Formula  Space group  Case  expt.  Theory  Remark  Computed E_g [eV]
SrAgSi₃ (strontium silver silicide)  I4mm, #107  biaxial ε_∥ = +1.2%, (110) plane  -  HSE06  -  0.00
Rb2PdF3Br  Amm2  on the lattice of K2PdF3Br  -  HSE06  -  2.75
MgRuTe (magnesium ruthenium telluride)  F4̄3m, #216  -  -  HSE06  -  0.00
Hf2ZrGa3Al6  Fmmm  at 4 GPa  -  LDA  -  0.00
SnPbGe₄ (tin lead germanide)  Imm2, #44  +2.25% [010]/[100] shear strain  -  HSE06  -  0.00
Rb₆Cl₂I₃Br  C2, #5  -  -  DD-RSH-CAM  -  6.86
YScInN₃ (yttrium scandium indium nitride)  Imm2, #44  -1.5% (001) biaxial strain, out-of-plane dimension fixed  -  RS-DDH  -  1.97
Zn2SeTe  I-42d  -  ZnSe0.5Te0.5 (alloy, F-43m): band gap = 2.12 eV  DSH  -  2.59
fluorite-type CoSi2  Fm-3m  -1% uniaxial strain along [111]  -  HSE06  -  0.00
InGaAsP  R3m  -  -  mBEEF  doubtful: so small a gap may close between the k-points  0.04
BaCaSe2  R-3m  -  -  r2SCANh  -  2.84
SrSiN2  I-42d  -  SrSiN2 (P21/c): optical gap = 4.2 eV (roughly, at an unstated temperature)  r2SCAN  -  3.84
wurtzite-derived Mg₂PN₃  -  under uniaxial strain of -0.5% in the [001] direction  unstrained Mg2PN3 (Cmc21): band gap = 5.3 eV (powder, N K-edge X-ray emission and absorption spectroscopy)  HSE06  -  5.08
Ge₃Sn₆C  R3m, #160  under an applied pressure of 6 GPa  -  HSEsol  -  0.00
Ga4P3As  P-43m  -  GaP0.75As0.25 (alloy, F-43m): band gap = 2.12 eV (300 K, indirect, single-crystal epitaxial film, optical measurement)  vdW-DF3-opt2  -  1.12
SrAgO₂ (strontium silver oxide)  C2/m, #12  under uniaxial strain of +2.4% in the [001] direction  -  rMGGAC  -  0.78
ScCa₂BiO₆ (scandium calcium bismuth oxide)  R3, #146  +3.38% [0001]/[112̄0] shear strain  -  M06-SX  -  4.38
Y₂AuGe (yttrium gold germanide)  Amm2, #38  in the unit cell of Y₂PdGe  -  HSE06  -  0.00
intermetallic Co₂FeZn  P4/mmm, #123  -  -  HSE06  doubtful: it relaxed to a cell whose proportions differ from the given one's by over 8%  0.00
TiNiGe (titanium nickel germanide)  P6̄2m, #189  in the unit cell of TiPdGe  -  SOGGA  -  0.00
MgZnS2  R-3m  -  -  HSE06  -  2.94
PbTe  P63/mmc  +1.2% biaxial strain in the (11-20) plane  unstrained PbTe (cubic, Fm-3m): band gap = 0.31 eV (298 K)  HSE06  -  0.46
Sn₃Ge₄C  P3m1, #156  -  -  r2SCAN  -  0.00
SeOF2  P21/m  -  -  HSE06+D3  -  5.76
half-Heusler TiPtSn  -  -  -  HSE06  -  1.32
WPtS₃Te  P3m1, #156  -  -  HSE06  -  0.00
Cu₂ZnO₄ (copper zinc oxide)  I4₁/amd, #141  -  -  B3LYP+SOC  -  2.51
Ga2Al3Sb5  I-4m2  -  -  HSE06  -  1.49
Sc3S4  I4/mmm  -1.6% biaxial strain in the (100) plane  -  r2SCAN+D3(BJ)  -  0.00
As₂Se₃  C2/m, #12  -  As2Se3 (amorphous): optical gap = 1.76 eV (Tauc plot)  GW (G0W0 from HSE06)  -  1.22
Hf₂Nb₂CN₂  Imm2, #44  -  -  HSE06  -  0.00
LiZrSe₂ (lithium zirconium selenide)  P3̄m1, #164  uniaxial [0001] strain of +1.5%, laterally clamped  -  HSEsol  -  0.00